{"compound": "triclinic Ca3Hf3P4Sb2", "space_group": "P-1, #2", "method": "WC", "theoretical band gap E_g [eV]": 0.00}
{"compound": "Mg2PN3", "space_group": "Cmc21", "measured": "band gap = 5.3 eV (powder, N K-edge X-ray emission and absorption spectroscopy)", "method": "PBEsol", "theoretical band gap E_g [eV]": 3.62}
{"compound": "rhombohedral GaN", "space_group": "R3m, #160", "system": "keeping the AlN lattice", "measured": "unstrained GaN (hexagonal): band gap = 3.4 eV (298 K, direct, approximate)", "method": "r2SCAN", "theoretical band gap E_g [eV]": 2.83}
{"compound": "cubic Au4BiCa4Sb3", "space_group": "P-43m, #215", "system": "keeping the Sr4Au4BiSb3 lattice", "method": "PBEsol", "theoretical band gap E_g [eV]": 0.00}